First-principles data

Task: estimate the hybrid DFT (HSE06) result for Rb2PdSeS (C2/m).
Answer: transverse wave speed c_T in a polycrystalline solid 1.818 km/s and elastic Debye temperature θ_D 198.3 K

Task: estimate the PET-MAD-S 1.6 (machine-learned potential) result for CsHgInCl6 (P312, #149).
Answer: modulus of rigidity (Hill average) 6.09 GPa, VRH Young's modulus 16.39 GPa, c11 30.27 GPa, c12 17.91 GPa, c13 12.13 GPa and c33 20.64 GPa

Q: What does vdW-DF-cx give for In4Bi3N (P-43m, #215)?
A: The V/N is 31.9 A^3/atom.

Task: estimate the DFT (r2SCAN) result for CdRhPdZn (F-43m) (on the lattice of MgRhPdZn).
Answer: mean density of states in a window of roughly ±0.2 eV centred on E_F 0.193 states/eV per atom and average Fermi velocity 8.948 10⁵ m/s

Task: estimate the DFT-PBEsol result for sulvanite-type Cu3VTe4 (P-43m).
Answer: enthalpy of formation -0.20 eV atom⁻¹

Q: What does PET-MAD-S 1.6 (machine-learned potential) give for MgZn3O4 (Cmmm, #65) (-1.6% uniaxial strain along [100])?
A: The direction-averaged lattice contribution to the thermal conductivity at 300 K is 10.20 W/m-K and the directionally averaged lattice thermal conductivity at 300 K without isotope scattering is 10.35 W/m-K.

Q: What does DFT (r2SCAN) give for Ba3Y (P4/mmm, #123)?
A: The c-axis resistivity scaling figure of merit (ρ_0λ) is 26.10 10⁻¹⁶ Ω m².

Q: What does r²SCAN+D4 give for anticotunnite lithium oxide (+1% uniaxial strain along [010], other dimensions held)?
A: The lowest zone-center optical phonon frequency (negative if imaginary) is 158.5 1/cm, the direction-averaged optical dielectric constant is 2.866 and the n_∞ (orientational average) is 1.693.
In the lab, unstrained Li2O (Fm-3m) shows an electronic permittivity of 2.68 (infrared reflectivity). In the lab, unstrained Li2O (antifluorite (C1), Fm-3m) shows a refractive index of 1.644 (at 589 nm).

Task: estimate the DFT (r2SCAN) result for In2Al2PAs3 (R3m, #160) (+3.38% shear strain between [1-100] and [11-20]).
Answer: E(ε) − E(0) 3.621 meV atom⁻¹ and shear stress τ 1.376 GPa

Task: estimate the DFT (LDA) result for NbW2 (Cmme, #67).
Answer: mean density of states in a window of roughly ±0.2 eV centred on E_F 0.497 states/eV per atom

Task: estimate the DD-r²SCANH result for zinc oxide (ZnO).
Answer: calculated energy gap 3.28 eV
When ZnO (P63mc) is measured, the band gap is 3.4 eV.

Q: What does hybrid DFT (HSE06) give for TiCuZnAl (F-43m, #216)?
A: The c44 is 81.79 GPa, the isotropic Poisson ratio (VRH) is 0.324, the longitudinal wave speed c_L in a polycrystal is 5.648 km/s, the transverse wave speed c_T in a polycrystalline solid is 2.884 km/s and the elastic Debye temperature θ_D is 396.9 K.

Q: What does PET-OMat-S (machine-learned potential) give for PbSn2HgTe4 (P2/m, #10)?
A: The enthalpy of formation is -0.25 eV atom⁻¹.

Q: What does CHGNet 0.3.0 (machine-learned potential) give for BaPt2Zn2 (I4/mmm, #139) (at 2 GPa) (remark: without LO-TO splitting)?
A: The highest optical phonon frequency at Γ is 139 1/cm.

Task: estimate the DFT-PBEsol result for InAlS3 (R3c, #161).
Answer: static ε_r 18.0

Q: What does DFT-PBEsol give for Co3Sn2Ge2 (Immm)?
A: The enthalpy of formation is -0.04 eV atom⁻¹.

Task: estimate the hybrid DFT (HSE06) result for Ba4AsSbBr2 (P2/m, #10).
Answer: calculated energy gap 1.57 eV

Q: What does hybrid DFT (HSE06) give for V3Ag4 (P6/mmm, #191) (remark: without LO-TO splitting)?
A: The highest optical phonon frequency at Γ is 264 1/cm.

Task: estimate the evGW0@r²SCAN result for antimony trioxide (Sb2O3) (P2_1/c, #14) (-2.4% biaxial strain in the (010) plane).
Answer: calculated energy gap 3.48 eV
Experiment gives unstrained Sb2O3 (Fd-3m) an optical gap of 4.0 eV (roughly, for indirect transitions, at an unstated temperature, by optical measurements).

Q: What does rVV10 give for vanadium ditelluride (VTe2) (P-3m1, #164)?
A: The mean density of states in a window of roughly ±0.2 eV centred on E_F is 0.878 states/eV per atom, the average Fermi velocity is 1.849 10⁵ m/s, the near-E_F spin polarization is 73.74 % and the maximum atom-resolved spin moment is 1.359 Bohr magnetons.

Task: estimate the hybrid DFT (HSE06) result for MgGe2S2Se (I4/mmm, #139).
Answer: calculated smallest direct gap 0.879 eV and median photon energy of the optical transitions 2.965 eV

Task: estimate the hybrid DFT (HSE06) result for Pt2Cu3Al3 (P-62m, #189).
Answer: calculated energy gap 0.00 eV

Task: estimate the DFT (LDA) result for KGaSi (P6_3/mmc, #194).
Answer: enthalpy of formation -0.13 eV atom⁻¹

Q: What does DFT (r2SCAN) give for Ca3ZnO4 (Cmmm)?
A: The effective mass of electrons is 0.36 m_e.